Formula	Space group	System	Method	Remark	Result	experiment
hexagonal NaBeAs	P6_3/mmc, No. 194	-	RPA@r2SCAN	-	formation energy -0.55 eV/atom	-
Li3TaSe4	P-43m	-	DFT-PBEsol	without LO-TO splitting	highest zone-center phonon 404 cm-1	-
beta-Si3N4	P6_3/m, No. 176	[0001]–[11-20] shear strain: +3.38%	PET-OMAD-S (machine-learned potential)	without LO-TO splitting	highest zone-center phonon 1027 cm-1	unstrained Si3N4 (P63/m): highest zone-centre phonon 1047 cm⁻¹ (Raman)
tetragonal Li2MgHgSb2	P-4m2, No. 115	-	DFT (LDA)	-	calculated smallest direct gap 0.256 eV	-